Computed values

1T-PtS2 (P-3m1) was studied in MACE-MPA-0 (a learned potential that was trained on PBE), at its own relaxed structure and not DFT's, where its V/N equals 20.7 Å³/atom. Experiment gives it a volume of 18.26 Å³/atom (diffraction).

Within HSE06 hybrid DFT, L12 Rh3Ti is found to have a V/N of 13.7 Å³/atom. Experiment gives it a volume of 13.96 Å³/atom (diffraction).

Within HSE06 hybrid DFT, perovskite potassium copper trifluoride (I4/mcm, tetragonal) is found to have an E_form of -2.32 eV atom⁻¹.

rocksalt silver(I) fluoride was studied in rVV10 (remark: the same as without the splitting, since it is a metal in rVV10), where its highest zone-centre mode frequency (LO/TO splitting included) equals 187 cm^-1. In experiments on it, the zone-centre LO phonon is 9.6 THz, or 320 cm⁻¹ (NaCl structure).

Within HSE06, corrected for spin-orbit coupling, Mn3Sm2Sb4S12 (C2/m, monoclinic) is found to have an E_form of -1.01 eV atom⁻¹.

Within DFT-LDA, corundum-type Ta2Mg4O9 is found to have a theoretical bandgap of 4.29 eV.

Within r²SCANh, Ag2GeS3 (Cmc21) is found to have a lattice parameter a of 11.848 Å, a b of 7.055 Å and a lattice constant c of 6.421 Å. As measured, Ag2GeS3 (Cmc21) has a = 11.79, b = 7.075, c = 6.342 Å (powder XRD refinement, on the paper's own axes).

HoFeO3 (Pnma) was studied in DFT (PBEsol), where its V/N equals 10.8 Å³/atom. In the lab, it shows a volume of 11.22 Å³/atom (diffraction).

Within SCAN, wulfenite (PbMoO4) (I41/a) (remark: without LO-TO splitting) is found to have a highest optical phonon frequency at Γ of 885 cm^-1. Measurements on it find a highest zone-centre phonon of 866 cm⁻¹ (powder, Raman).

1T-zirconium(IV) sulfide (using the r2SCAN-rVV10 relaxed structure) was studied in HISS, where its theoretical minimum direct band gap equals 2.86 eV.

Within B3LYP, YAP (yttrium orthoaluminate) is found to have an E_form of -3.66 eV atom⁻¹. Experimentally, YAlO3 (Pnma) has a formation enthalpy of -1813.4 kJ/mol (perovskite, 298 K).

Within CAM-B3LYP, potassium telluride (Fm-3m, cubic) (using the r2SCAN-rVV10 relaxed structure) is found to have a theoretical minimum direct band gap of 5.54 eV.

Mn3Ta2O8 (I41/a) was studied in PBE0, where its theoretical bandgap equals 4.58 eV.

Within RPBE, ZrCuCsS3 (Cmcm, orthorhombic) is found to have a V/N of 25.8 Å³/atom.

eta-Ni2Ti4O was studied in BEEF-vdW (remark: in its own antiferromagnetic order), where its total magnetic moment per atom equals 0.00 μB per atom.

Ti5Sr2Ba3O15 (C2/m, monoclinic) was studied in revPBE, where its electronic contribution to the dielectric constant equals 6.55.